Calculated properties

Formula	Symmetry	Case	Method	Remark	Result	observed
C₅H₈Te₃	C2/c	under 4 GPa pressure	LDA	-	mean electron mass 0.46 electron masses	-
Ca₃PSb	Pmmn	-	PBEsol	-	longitudinal speed of sound in a polycrystal 5.030 km/s; transverse speed of sound in a polycrystal 2.933 km/s; elastic Debye temperature 318.2 K	-
B2 MgLa	-	-	LDA	-	density of states within about 0.2 eV of the Fermi level 0.944 states/eV per atom; mean Fermi velocity 3.986 10⁵ m/s; shear modulus (Hill average) 21.30 GPa; Young's modulus (Hill average) 54.19 GPa; elastic constant C11 50.03 GPa; elastic constant C12 34.35 GPa	-
La2Sc3LuO9	P3m1	-	HSEsol	-	theoretical band gap 4.9 eV	-
Ni₄Ge	P-1	cell parameters taken from Pd₄Ge	PBEsol	-	density of states within about 0.2 eV of the Fermi level 1.668 states/eV per atom	-
TaPd₂Cu	I4/mmm	-	EAM (force field)	doubtful: it relaxed to a cell whose proportions differ from the given one's by over 8%; without LO-TO splitting	top optical phonon 213 cm⁻¹	-
LaCoGe	P4/nmm	-1.5% (001) biaxial strain	PBEsol	-	lattice constant a 4.068 Å; lattice constant c 7.101 Å; density 7.644 g/cm³; mean distance to the nearest neighbour 2.588 Å; shortest distance from Co to its first shell of neighbours 2.380 Å; longest distance from Co to its first shell of neighbours 2.380 Å	unstrained LaCoGe (P4/nmm): a = 4.194, c = 7.028 Å (diffraction)
Sr₂FeAsO₆	I4/m	FM spin arrangement	PBEsol	-	energy of formation -2.1 eV per atom	-
CoFe	P-3m1	-	PBEsol+SOC	not the ground state	net moment 2.0 μB per atom	CoFe (CuZn type, Pm-3m): saturation moment per atom = 2.35 μB (0 K, ordered state)
V₁₁Mo	Immm	-	SevenNet-l3i5 (machine-learned potential)	-	energy of formation 0.0 eV per atom	-
Pd₆AlSb	P4/mmm	-	r2SCAN+SOC	-	density of states within about 0.4 eV of the Fermi level 0.420 states/eV per atom	-
Rh4NiCu5	P3m1	-1% biaxial strain in the (0001) plane	HISS	-	density of states within about 0.2 eV of the Fermi level 0.275 states/eV per atom; spin polarisation near the Fermi level -10.70 %; largest spin moment on one atom 1.411 μB	-